formula	symmetry	case	theory	remark	result	observed
hexagonal TlBaLaBr6	P-6	-	r2SCAN+rVV10	without LO-TO splitting	highest phonon wavenumber at q = 0 (without LO–TO splitting) 157 cm⁻¹	-
CaRh<sub>6</sub>P<sub>4</sub>	P-6m2	-	GGA-PBEsol	-	ω<sub>ln</sub> 16.5 meV; London penetration depth λ<sub>L</sub> in the clean limit 85 nm; ξ<sub>clean</sub> 117 nm; superconducting gap anisotropy on the Fermi surface 39 %; λ⟨ω²⟩ 292 meV²	-
O2-LiCoO2	-	-	r2SCAN+U	without LO-TO splitting	highest phonon wavenumber at q = 0 (without LO–TO splitting) 696 cm⁻¹	LiCoO2 (R-3m): highest zone-centre phonon 594 cm⁻¹ (powder, Raman mapping)
K<sub>2</sub>PbIn<sub>2</sub>O<sub>6</sub>	C2/m	-	r2SCAN, averaged at 300 K	-	mean hole effective mass m<sub>h</sub>* 4.14 m_e	-
PbGa<sub>2</sub>S<sub>4</sub>	Cccm	temperature: 300	Boltzmann equation in PET-MAD, on a structure that the potential relaxed and DFT didn't	-	relative weight of the Wigner coherence term in κ<sub>lat</sub> at 300 K (BTE with an ML interatomic potential) 18 %; fraction of the scattering of heat-carrying phonons arising from four-phonon (4ph) processes at 300 K in a Boltzmann transport calculation with a machine learning interatomic potential (MLIP) 18 %; thermal-conductivity-weighted median phonon mean free path at 300 K from the BTE with a machine-learning interatomic potential 3.9 nm	-
SmLuO<sub>3</sub>	P6<sub>3</sub>cm	-	r²SCAN	4f levels left out	calculated minimum vertical gap between the valence and conduction bands 3.58 eV	-
Pb4HgTe5	P3m1	-	derived from perturbation theory for the dielectric response (r2SCAN)	-	largest principal refractive index 4.38; average Born effective charge of Pb 4.45 e	-
BaSnP<sub>2</sub>S<sub>6</sub>	Pc	-	r2SCAN+rVV10	-	magnetic moment per atom 0.0 μ_B/atom	-
Li<sub>3</sub>BiS<sub>3</sub>	Pmn2<sub>1</sub>	-	r2SCAN+rVV10	or more	m*<sub>e</sub> along the heaviest axis 50 m_e	-
MgTeO<sub>4</sub>	Cmmm	-	DD-r2SCANH with spin-orbit coupling	-	calculated band gap 4.2 eV	-
BiSn<sub>2</sub>Se<sub>3</sub>Br	P4/mmm	-	r2SCAN+rVV10	-	magnetic moment per atom 0.0 μ_B/atom	-
ZB GaAs	-	-	r2SCAN+rVV10	-	enthalpy of formation -0.4 eV per atom	formation enthalpy -71 kJ/mol, or -0.368 eV/atom (298 K)
Cu6Sb	P4/mmm	-	GGA-PBEsol	-	density ρ 8.72 g/cc; DOS at the Fermi level 0.33 per eV per atom	Cu6Sb (horsfordite): density 8.8 g/cm³
CaPrPdZn3	R3m	-	a learned potential, at 300 K with vibrations, on a structure that the potential relaxed and DFT didn't	-	V(300 K) from an ML potential including phonons 20.00 A^3/atom	-
RhAsSe	P213	-	r2SCAN+rVV10	-	frequency of the softest optical mode at the Brillouin-zone center 130 cm⁻¹; highest optical phonon frequency for q → 0 including the nonanalytic term 295 cm⁻¹	-
KP<sub>8</sub>	P2/c	-	HSE06 with spin-orbit coupling	-	offset of the lowest direct bandgap above the fundamental bandgap (HSE06 hybrid functional with spin–orbit interaction) 0.08 eV; HSE06 energy gap without minus with spin-orbit interaction 0.00 eV	-